First-principles data

Crystal; Space group; System; Method; Remark; Result; measured
CuSiO3; #51; +3% uniaxial strain along [010], other dimensions held; LC-ωPBE; not the ground state; highest spin magnetic moment among all atomic sites 0.772 μ_B; -
Co3MgC; #221; on the lattice of Co3ZnC; r2SCAN; doubtful: the run may have ended in a false, metastable or unconverged electronic or spin state; highest spin magnetic moment among all atomic sites 1.342 μ_B; -
CuC2N2S2; #2; -; LDA+U; -; highest spin magnetic moment among all atomic sites 0.399 μ_B; ordered moment = 0.3 μB (for Cu, at 1.4 K, by neutron diffraction, on a powder)
LaMnBiO6; #149; -; r2SCAN; not the ground state; highest spin magnetic moment among all atomic sites 2.622 μ_B; -
CaMn2P2; #164; +0.75% uniaxial strain along [0001]; HISS; -; highest spin magnetic moment among all atomic sites 4.572 μ_B; unstrained CaMn2P2 (P-3m1): ordered moment = 4.2 μB (single crystal, for Mn, 6 K, single-crystal neutron diffraction)
Mn3Si; #123; -; PBEsol; doubtful: the cells may be in different spin or electronic states, so their differences needn't come from the stated change; highest spin magnetic moment among all atomic sites 1.430 μ_B; Mn3Si (Fm-3m): ordered moment = 0.19 μB (single crystal, for Mn, single-crystal neutron diffraction)
Mn2GeS4; #121; on the lattice of Mn2GeSe4; PBEsol; -; highest spin magnetic moment among all atomic sites 3.988 μ_B; unstrained Mn2GeS4 (orthorhombic, Pnma): ordered moment = 4.7 μB (for Mn, 4.2 K)
LaFeF6; #225; -1.6% biaxial strain in the (110) plane; r2SCAN; -; "highest spin magnetic moment among all atomic sites 4.180 μ_B; strain energy per atom 3.879 meV/atom; half-trace of the in-plane stress tensor (compression negative) -2.045 GPa"; -
Fr2Mn2BrCl5; #38; -; AM05+U; not the ground state; highest spin magnetic moment among all atomic sites 4.609 μ_B; -
TiAgF6; #2; +1.5% biaxial strain in the (001) plane; BLYP; -; highest spin magnetic moment among all atomic sites 0.603 μ_B; -
Ba2V3O9; #4; +1% biaxial strain in the (001) plane; r2SCAN+rVV10; -; "highest spin magnetic moment among all atomic sites 0.767 μ_B; strain energy per atom 1.131 meV/atom; half-trace of the in-plane stress tensor (compression negative) 1.250 GPa"; -
BeMn3S4; #8; -; HSEsol; -; highest spin magnetic moment among all atomic sites 4.341 μ_B; -
Sr3FeCu2O6; #12; on the lattice of Ca3FeCu2O6; HSE12s; -; highest spin magnetic moment among all atomic sites 3.598 μ_B; -
CsScMnCl6; P312; -; r2SCAN+rVV10; -; highest spin magnetic moment among all atomic sites 4.557 μ_B; -
CaFe2S4; #87; -; PBEsol+SOC; -; "highest spin magnetic moment among all atomic sites 3.080 μ_B; maximum absolute site-resolved orbital moment m_orb 0.044 μ_B"; -
LiFeO2; #13; -; HSE06; -; highest spin magnetic moment among all atomic sites 4.074 μ_B; LiFeO2 (tetragonal, I41/amd): ordered moment = 4.5 μB (for Fe, 77 K)
W2CrFe; #225; -; WC; -; highest spin magnetic moment among all atomic sites 0.000 μ_B; -
rhombohedral GdOF; -; -; PBEsol; -; highest spin magnetic moment among all atomic sites 6.864 μ_B; -
YbCo2; #141; -; PBEsol; -; highest spin magnetic moment among all atomic sites 1.381 μ_B; -
Ba2LaRuO6; #2; at 8 GPa; r2SCAN+D3(BJ)-ATM; not the ground state; highest spin magnetic moment among all atomic sites 1.781 μ_B; Ba2LaRuO6 (P-1) at ambient pressure: ordered moment = 1.96 μB (powder, for Ru, neutron diffraction)
Ba2FeSbO6; #225; -; SCAN; not the ground state; highest spin magnetic moment among all atomic sites 4.110 μ_B; -
TiCl3; #148; at 3 GPa; HSE06+D3(BJ); -; highest spin magnetic moment among all atomic sites 0.856 μ_B; -
Ti3Cr2Si2C7; #160; -; HISS; -; highest spin magnetic moment among all atomic sites 2.286 μ_B; -
NaFeO6Cl; #149; -; HSE06; -; highest spin magnetic moment among all atomic sites 1.814 μ_B; -